First-principles data

formula  symmetry  system  lab value  method  remark  result
Ru3Ga2Ge3  P-1  -  -  HSE  -  theoretical E$_g$ (direct) 0.33 eV
rhombohedral CaO$_3$Tl$_4$  R3m  -  -  r2SCAN+rVV10  -  total magnetic moment per atom 0.00 μB/atom
orthorhombic In$_2$PbSe$_4$Zn  I222  -  -  r2SCAN+rVV10  -  average volume per atom 24.8 Å³/atom
MnFeH2  P4/mmm  -  -  r²SCAN  -  theoretical band gap 0.00 eV
BaCuGe2O6  Ama2  -  -  r²SCAN  -  theoretical band gap 1.86 eV
tetragonal Ir$_3$Ru  I4/mmm  -  -  r²SCAN  -  shear elastic modulus 244 GPa; elastic modulus (E) 601 GPa
Y2O2S  Pnma  -  -  r²SCAN  -  total magnetic moment per atom 0.00 μB/atom
Mg2NCl  R3m  -  -  r²SCAN  -  average volume per atom 14.3 Å³/atom
trigonal Ag$_3$FrS$_2$  P$\bar{3}$m1  -  -  HSEsol  -  theoretical E$_g$ (direct) 3.12 eV; calculated density 5.28 g cm⁻³; energy above the convex hull of competing phases -46 meV atom⁻¹
monoclinic AgAuBr$_4$  C2/c  -  -  r2SCAN+rVV10  -  total magnetic moment per atom 0.00 μB/atom
tetragonal F$_6$KMo  P4$_2$/mcm  -  F6KMo (phase not stated): formation enthalpy = -2075 kJ/mol  GGA-PBE  -  heat of formation -2.68 eV atom⁻¹
rhombohedral Cl$_6$Cs$_2$InRb  R$\bar{3}$  -  -  r2SCAN+rVV10  -  calculated density 3.35 g cm⁻³; energy above the convex hull of competing phases 20 meV atom⁻¹; crystal binding energy relative to isolated atoms 3.33 eV atom⁻¹
rhombohedral GaO$_3$V  R$\bar{3}$  -  -  r2SCAN+rVV10  -  heat of formation -2.40 eV atom⁻¹
rhombohedral CuF$_3$  R$\bar{3}$c  -  -  r²SCAN  -  calculated density 4.53 g cm⁻³; energy above the convex hull of competing phases -160 meV atom⁻¹; crystal binding energy relative to isolated atoms 3.30 eV atom⁻¹
tetragonal Co$_9$CuFe$_6$  P4/mmm  -  -  r²SCAN  -  heat of formation -0.13 eV atom⁻¹
triclinic C$_3$HS$_5$Cl  P1  -  -  HSE  -  theoretical E$_g$ (direct) 1.91 eV
monoclinic HNaO  P2$_1$/c  -  HNaO (Cmcm): density = 2.03 g/cm³, cohesive energy = 999.75 kJ/mol (enthalpy of atomisation at 298.15 K)  r2SCAN+rVV10  -  calculated density 2.32 g cm⁻³; energy above the convex hull of competing phases -145 meV atom⁻¹; crystal binding energy relative to isolated atoms 3.58 eV atom⁻¹
tetragonal As$_2$CsLiMn$_2$  P4mm  -  -  r2SCAN+rVV10  -  theoretical E$_g$ (direct) 0.76 eV
SrVN2  P4/nmm  no spin  -  r²SCAN  -  calculated density 5.06 g cm⁻³; crystal binding energy relative to isolated atoms 5.21 eV atom⁻¹; DOS at the Fermi level 0.77 per eV per atom
ScTiGa  P63/mmc  -  -  GGA-PBE  -  heat of formation -0.39 eV atom⁻¹
monoclinic FeI$_6$Nb  C2  -  -  r2SCAN+U+rVV10  -  calculated density 5.18 g cm⁻³; energy above the convex hull of competing phases 24 meV atom⁻¹
tetragonal Gd$_2$MnO$_6$  I$\bar{4}$2m  -  -  GGA-PBE  -  average volume per atom 14.3 Å³/atom
rhombohedral Mn$_2$Sb$_3$V  R$\bar{3}$c  -  -  r²SCAN  -  K$_0$ 59 GPa
trigonal As$_2$N$_3$U$_3$  P3m1  -  -  r²SCAN  the magnetic order is undecided  maximum on-site magnetic moment 1.14 μ_B; magnetisation μ$_{0M}$ 0.00 T; modulus of the electron spin polarization P(E$_F$) 0.0 %; energy of the lowest non-ferromagnetic order relative to the ferromagnetic state -2 meV per magnetic atom
cubic Na$_2$SnSr  F$\bar{4}$3m  -  -  r²SCAN  -  heat of formation -0.39 eV atom⁻¹
orthorhombic CuKMn$_2$O$_6$  Cmcm  -  -  PET-OMat, quasi-harmonic to first order (on a structure that the potential relaxed and DFT didn't)  -  average linear thermal expansion coefficient at room temperature (machine-learning potential) 16.9 ppm/°C; thermodynamic Grüneisen parameter at room temperature computed with a machine-learned interatomic potential 1.02; axial thermal expansivity along a at room temperature using a machine-learned force field 8.1 ppm/°C; b-axis CTE at room temperature (ML potential) 4.0 ppm/°C; MLIP-predicted c-axis CTE at room temperature 38.6 ppm/°C
NiHf2Te2  R-3m  -  -  GGA-PBE  -  theoretical band gap 0.00 eV
tetragonal BeF$_4$O$_4$P$_2$  I$\bar{4}$  -  -  r2SCAN+rVV10  -  heat of formation -2.74 eV atom⁻¹
orthorhombic Bi$_2$Br$_2$MoO$_5$  Amm2  -  -  optB86b-vdW  -  total magnetic moment per atom 0.00 μB/atom
orthorhombic Cl$_3$H$_4$P  Cmc2$_1$  -  -  r2SCAN+D4  -  heat of formation -0.50 eV atom⁻¹
tetragonal Mo$_2$NiO$_6$  P4$_2$/mnm  -  -  r²SCAN  -  total magnetic moment per atom 0.22 μB/atom
orthorhombic Ag$_2$Gd  Imma  -  Ag2Gd (I4/mmm): volume = 21.84 Å³/atom (diffraction)  r2SCAN+rVV10  -  average volume per atom 21.8 Å³/atom